1. 3C-SiC (space group F-43m), -1% biaxial strain in the (001) plane: MS2 atomic volume 10.2 Å^3/atom; vs experiment: unstrained SiC (F-43m): volume = 10.35 Å³/atom (diffraction)
2. ScCu2GaO4 (space group P312): DFT (PBEsol) energy relative to the ordered P-3m1 structure 6.176 meV per atom, hole eff. mass (directional harmonic avg.) 2.610 m0